First-principles data

Experimentally, Li2RhGa (F-43m) has a volume of 13.72 Å³/atom (diffraction).
Q: What does DFT-PBEsol give for Li2RhGa (space group F-43m)?
A: The volume per atom is 13.1 Å^3/atom.

Task: estimate the r2SCAN+rVV10 result for Cd3ZnTe4 (space group Pmc21).
Answer: volume per atom 32.9 Å^3/atom

Task: estimate the DFT (r2SCAN) result for Sc2IrRu3As4 (space group C222).
Answer: volume per atom 16.7 Å^3/atom

Q: What does PET-MAD-S 1.6 (machine-learned potential) give for Y6PtZn5 (space group Cmmm)?
A: The volume per atom is 22.3 Å^3/atom.

Task: estimate the DFT (r2SCAN) result for FrAuI2Cl (space group I4/mmm).
Answer: volume per atom 39.7 Å^3/atom

Q: What does DFT (r2SCAN) give for ScGeTaO6 (space group P42nm)?
A: The volume per atom is 11.0 Å^3/atom.

Q: What does DFT (r2SCAN) give for ordered Hf0.5Zr0.5Si0.5Ge0.5O4 (space group I-4m2)?
A: The volume per atom is 11.2 Å^3/atom.

Q: What does r2SCAN+D3(BJ) give for InAl4GaTe3Se3 (space group Cm)?
A: The volume per atom is 29.2 Å^3/atom.

Task: estimate the DFT (r2SCAN) result for Ir12Co2Ru (space group I4/m).
Answer: volume per atom 13.9 Å^3/atom

Q: What does DFT (r2SCAN) give for Hf2Ta2C3 (space group R3m)?
A: The volume per atom is 13.1 Å^3/atom.

Q: What does DFT-PBEsol give for ordered Ba2ZnAs0.5P1.5 (space group P1)?
A: The volume per atom is 29.4 Å^3/atom.

Task: estimate the DFT (r2SCAN) result for MgAlInTe4 (space group Ama2).
Answer: volume per atom 34.4 Å^3/atom

Q: What does r2SCAN+D4 give for Ca3Sb2P (space group P63)?
A: The volume per atom is 29.5 Å^3/atom.

Q: What does EAM (force field) give for TaPt8 (space group I4/mmm)?
A: The volume per atom is 15.4 Å^3/atom.

Task: estimate the DFT-PBEsol result for Ta5Nb2Co6 (space group R-3m).
Answer: volume per atom 13.9 Å^3/atom

Q: What does hybrid DFT (HSE06) give for Sr2SiF8 (space group C2/m)?
A: The volume per atom is 14.4 Å^3/atom.

Q: What does DFT (r2SCAN) give for Co5Pt3Ge4 (space group Pm)?
A: The volume per atom is 13.2 Å^3/atom.

Q: What does DFT-PBEsol give for ordered Zr0.5Ti0.5C (space group R-3m)?
A: The volume per atom is 11.3 Å^3/atom.

Task: estimate the hybrid DFT (HSE06) result for YScTa2Ir4P4 (space group Pm).
Answer: volume per atom 17.7 Å^3/atom

Q: What does DFT-PBEsol give for CaCr2B6 (space group Immm)?
A: The volume per atom is 9.0 Å^3/atom.

Task: estimate the PET-OMat-S (machine-learned potential) result for Pd2AgSn2 (space group P-3m1).
Answer: volume per atom 20.4 Å^3/atom

Task: estimate the PET-MAD-S 1.6 (machine-learned potential) result for ordered BaPt2As0.25P0.75 (space group C222).
Answer: volume per atom 26.7 Å^3/atom

Q: What does DFT-PBEsol give for Ir8Pd (space group I4/mmm)?
A: The volume per atom is 14.1 Å^3/atom.

Q: What does rMS-RPBEl give for Hf6Ga2N (space group Fm-3m)?
A: The volume per atom is 18.2 Å^3/atom.

Task: estimate the PET-OMAD-S (machine-learned potential) result for ordered La2YSb0.5P1.5 (space group Amm2).
Answer: volume per atom 26.0 Å^3/atom

Task: estimate the EAM (force field) result for NiAg7 (space group Fmmm).
Answer: volume per atom 16.5 Å^3/atom

Task: estimate the mBEEF result for TaNbCoSi2 (space group Imm2).
Answer: volume per atom 13.6 Å^3/atom

Q: What does PET-MAD-S 1.6 (machine-learned potential) give for Cs2AgBiI2Br4 (space group I4/mmm)?
A: The volume per atom is 39.1 Å^3/atom.

Task: estimate the DFT-PBEsol result for BaNiSn2 (space group R-3m).
Answer: volume per atom 26.2 Å^3/atom

Q: What does DFT (r2SCAN) give for Ag2CdSiSTe3 (space group P1)?
A: The volume per atom is 29.0 Å^3/atom.

Task: estimate the PET-OMAD-S+D3(BJ) (machine-learned potential) result for Rb2NaIrBr6 (space group P-3m1).
Answer: volume per atom 29.4 Å^3/atom

Task: estimate the DFT (r2SCAN) result for InSb2O4Cl (space group P4/mmm).
Answer: volume per atom 15.1 Å^3/atom